First-principles data

| Formula | Space group | System | Method | Remark | Volume [Å³ per atom] | experiment |
|---|---|---|---|---|---|---|
| NaLiRaSnSe4 | I-4 | -1.6% biaxial strain in the (001) plane | PET-MAD-S 1.6 (machine-learned potential) | - | 29.5 | - |
| AgCo₂AlTe₄ | I-42m, No. 121 | - | DFT (PBEsol) | not the ground state; doubtful | 25.4 | - |
| D022 NbAl₃ | I4/mmm, No. 139 | +2% biaxial strain in the (110) plane | hybrid DFT (HSE06) | - | 16.3 | - |
| W₅Ta | P4/mmm, No. 123 | +1% biaxial strain in the (001) plane | PET-OMAD-S (machine-learned potential) | - | 16.1 | - |
| Cr₂Ru | Fd-3m, No. 227 | at 3 GPa | DFT (PBEsol) | - | 11.8 | - |
| rocksalt CdO | - | - | hybrid DFT (HSE06) | - | 13.0 | volume = 12.94 Å³/atom (diffraction) |
| TaW₃Cu₂ | Cmmm, No. 65 | +3% uniaxial strain along [010] | HISS | - | 15.2 | - |
| Sn₄Si₉C | Cm, No. 8 | - | DFT (PBEsol) | - | 21.3 | - |
| Ba2PtCu | R3m | - | hybrid DFT (HSE06) | - | 37.9 | - |
| Sc6Bi2SbTe3 | C2/m | - | hybrid DFT (HSE06) | - | 25.8 | - |
| BaPbTe₂ | P4/mmm, No. 123 | - | vdW-DF-C09 | - | 38.3 | - |
| Ni₄AuIn | C2/m, No. 12 | at 5 GPa | DFT (PBEsol) | - | 12.6 | - |
| PdNiSn₂ | P4mm, No. 99 | - | PET-OMat-S (machine-learned potential) | - | 18.3 | - |
| MgMnRh₂ | Fm-3m, No. 225 | - | LAK | not the ground state | 15.0 | - |
| Zr₂N₂O | C2/m, No. 12 | +2% biaxial strain in the (100) plane | DFT (r2SCAN) | - | 12.4 | - |
| Mn3NiAl4 | Pmmm | - | PET-OMat-S (machine-learned potential) | - | 12.5 | - |
| Sr2AlNbO6 | P4/mmm | -1% uniaxial strain along [001] | hybrid DFT (HSE06) | - | 11.9 | - |
| W₅Se₈ | C2/m, No. 12 | - | DFT (r2SCAN) | - | 19.8 | - |
| Bi2OS2 | P21/c | - | hybrid DFT (HSE06) | - | 22.0 | - |
| MgCd₂Y₃Au₂Ag | Amm2, No. 38 | Amm2 order with 67% unlike pairs | PET-MAD-S 1.6 (machine-learned potential) | - | 22.7 | - |
| Al₆NP₄As | P3m1, No. 156 | at 4 GPa | DFT (r2SCAN) | - | 18.4 | - |
| MgCd3Hf4N8 | C2 | - | DFT (PBEsol) | - | 14.9 | - |
| Ni2In-type MnNiSi | - | at 3 GPa | hybrid DFT (HSE06) | doubtful | 12.2 | - |
| YPd2Al | P63/mmc | -1% biaxial strain in the (0001) plane | r²SCAN+D3(BJ) | - | 18.2 | - |